First-principles data

crystal	symmetry	system	method	remark	result	expt.
K2NbO6Ta	No. 8	uniaxial ε_[001] = +2%, ε⊥ = 0	optB88-vdW	-	effective mass of electrons 0.66 m_e	-
PtAgB2F8	P-3m1	-	DFT-r2SCAN	doubtful	cell parameter a 5.054 Å; cell parameter along the c axis 7.708 Å; Pt-site bond length averaged over the 6 nearest neighbours 2.455 Å	-
Hf2Ir3Ni4	No. 12	-	optPBE-vdW	-	mean density of states in a window of roughly ±0.2 eV centred on EF 0.923 states/eV per atom	-
Co6PtGe4	P3m1	-1.5% biaxial strain in the (0001) plane	DFT-r2SCAN	doubtful	strain-induced change in total energy 5.267 meV atom⁻¹; mean in-plane normal stress in the tension-positive convention -4.355 GPa	-
HgS2Te3Zn4	No. 8	ε_biax = -2.25% in the (001) plane	CHGNet 0.3.0+D3(BJ) (machine-learned potential)	-	strain-induced change in total energy 1.821 meV atom⁻¹; mean in-plane normal stress in the tension-positive convention -0.528 GPa	-
HgPbSTe	No. 160	-	B3PW91	-	calculated bandgap energy 0.83 eV	-
PSb5	-	freestanding sheet	DFT-PBEsol	-	⟨dNN⟩ 2.707 Å; separation of the outermost nuclei along the surface normal 3.162 Å; cell parameter a 4.164 Å; lattice constant b 13.87 Å; Sb-site bond length averaged over the 3 nearest neighbours 2.822 Å	-
Ag3AuO6	P1	-	vdW-DF2	-	heat of formation -0.28 eV/atom	-
AgCu4CoSn2	Pmm2	-	PET-OMat-S (machine-learned potential)	-	atomic volume 15.0 Å^3/atom	-
F2OP2Sr2Ti2	No. 139	-	DFT-PBEsol	-	heat of formation -2.46 eV/atom	-
PbSnBi2	I-42d	-	DFT-PBEsol	-	mean density of states in a window of roughly ±0.2 eV centred on EF 0.698 states/eV per atom	-
FeMn3Pt4	No. 139	-	AM05	not the ground state	calculated bandgap energy 0.00 eV	-
S4Se2V2W	No. 187	at the lattice parameters of WTa2S4Se2	r2SCAN+D3(BJ)	-	magnetic moment 0.23 μ_B/atom	-
F2OV	No. 44	parallel magnetic moments	rev-vdW-DF2	-	maximum local spin moment 1.027 Bohr magnetons	-
PtPd2NiGe4	Pm	-	DFT-HSE06	doubtful: it includes the strain energy of another functional's geometry	heat of formation -0.51 eV/atom	-
Cr3Ni	No. 223	ε_biax = -0.5% in the (001) plane	MEAM (force field)	-	atomic volume 12.0 Å^3/atom	-
Ag2Au6BiSb	No. 5	-	DFT-PBEsol	-	atomic volume 18.8 Å^3/atom	-
Br12OsTe2	No. 12	-	optB88-vdW	-	mean density of states in a window of roughly ±0.4 eV centred on EF 0.337 states/eV per atom; spin polarization near EF -57.21 %; maximum local spin moment 1.139 Bohr magnetons	-
Ag3Co3CuRh	No. 115	-	BEEF-vdW	doubtful: it includes the strain energy of another functional's geometry	heat of formation 0.39 eV/atom	-
Al2AsGa2Sb3	No. 156	-	DFT-HSE06	doubtful: it includes the strain energy of another functional's geometry	heat of formation -0.31 eV/atom	-
Pb3STe2	Immm	-	PET-OMat-S (machine-learned potential)	-	heat of formation -0.43 eV/atom	-
HfSn2Te6	No. 12	uniaxial [001] strain of -0.5%	MS-B86bl	doubtful	mean density of states in a window of roughly ±0.2 eV centred on EF 0.473 states/eV per atom	-
C24H20Si	No. 114	(110)-plane biaxial strain: +1%, cell clamped out of plane	r2SCAN50	-	calculated bandgap energy 7.56 eV	-
C4Cl6	No. 12	under an applied pressure of 3 GPa	DD-RSH-CAM	-	calculated bandgap energy 7.14 eV	-
C6F4I2	No. 14	-	r2SCAN+D3(BJ)	-	atomic volume 17.6 Å^3/atom	volume 17.39 Å³/atom (180 K, diffraction)
Mn3Ge	P63/mmc	-	DFT-PBEsol	-	atomic volume 11.5 Å^3/atom	-
GaLi2Rh	No. 216	ε_biax = +1.2% in the (001) plane	MACE-MPA-0 (machine-learned potential)	-	atomic volume 13.7 Å^3/atom	unstrained GaLi2Rh (F-43m): volume 13.72 Å³/atom (diffraction)
La3Sb2Te	No. 194	-	DFT-PBEsol	-	calculated bandgap energy 0.00 eV	-
C18H12ClN3O3	No. 2	under an applied pressure of 8 GPa	DSH	-	calculated smallest valence-to-conduction band gap at the same k-point 3.572 eV	-
MnAg2Ga	P4/mmm	-	DFT-r2SCAN	-	magnetic moment 0.00 μ_B/atom	-
BiSbSn2Te5	No. 36	-	PET-OMat-S (machine-learned potential)	-	atomic volume 37.0 Å^3/atom	-
KBiZr2O6	R3	-	HSE06+BSE	-	binding energy E_bind of the lowest momentum-direct exciton 0.488 eV; 589 nm refractive index with excitonic contributions included 2.260	-